{"compound": "Hf1 Se1 Te1", "space_group": "No. 156", "system": "2D sheet, 2 layers", "method": "LDA", "work function [eV]": 5.16}
{"compound": "C1 Hf2 N1", "space_group": "No. 164", "system": "(10-10)-oriented surface, 5.4 Å film", "method": "LDA", "work function [eV]": 3.70}
{"compound": "Hf1 Mo1 N2", "space_group": "No. 187", "system": "(11-20)-oriented surface, 8.8 Å film", "method": "revPBE", "work function [eV]": 3.53}
{"compound": "S1 Si1 Zr1", "space_group": "No. 129", "system": "(1 0 0)-oriented surface, 16.0 Å film", "method": "r2SCAN", "work function [eV]": 4.61}
{"compound": "TaCo2Al", "space_group": "P4/mmm", "system": "(110) surface, 3.9 Å film", "method": "PBEsol", "work function [eV]": 4.41}
{"compound": "Mo1 N1", "space_group": "No. 194", "system": "(11-20)-oriented surface, 4.2 Å film", "method": "PBEsol", "work function [eV]": 4.10, "observed": "Mo1 N1 (phase not stated): work function = 5.33 eV (capacitor top electrode material)"}
{"compound": "3R-TaS2", "space_group": "R3m", "system": "sheet, 3 layers", "method": "r2SCAN", "work function [eV]": 6.08, "observed": "TaS2 (P63/mmc): work function = 5.6 eV"}
{"compound": "Si6 Ti2 W1", "space_group": "No. 21", "system": "(0 0 1)-oriented surface, 6.5 Å film", "method": "PBEsol", "work function [eV]": 3.80}
{"compound": "N3 Nb1 Ta2", "system": "(10-10)-oriented film, about 9 Å thick (on the ordered crystal's own axes)", "method": "PBEsol", "work function [eV]": 4.70}
{"compound": "ε-Ag3Sn", "space_group": "Pmmn", "system": "(100) surface, 7.2 Å film", "method": "r2SCAN", "work function [eV]": 4.46}
{"compound": "Fe1 Mn2 Sn1", "space_group": "No. 40", "system": "(1 0 0)-oriented surface, 6.4 Å film", "method": "PBE", "work function [eV]": 4.31}
{"compound": "Co1 Ni1 Si4", "space_group": "No. 12", "system": "(1 0 0)-oriented surface, 12.3 Å film", "method": "PBE", "work function [eV]": 4.88}
{"compound": "C40 NbSi₂", "space_group": "No. 180", "system": "(0001)-oriented surface, 4.4 Å film", "method": "PBEsol", "work function [eV]": 4.37, "observed": "NbSi2 (P6222): work function = 4.34 eV"}
{"compound": "anti-CdI2-type Ti₂O", "system": "(11-20)-oriented surface, 6.0 Å film", "method": "PBE", "work function [eV]": 3.16}
{"compound": "N1 W1", "system": "(11-20)-oriented film, about 7 Å thick, with Mo for the outermost W", "method": "PBE", "work function [eV]": 4.22}
{"compound": "Ni1 Si1", "system": "(001)-oriented film, about 8 Å thick", "method": "r2SCAN+SOC", "work function [eV]": 4.43}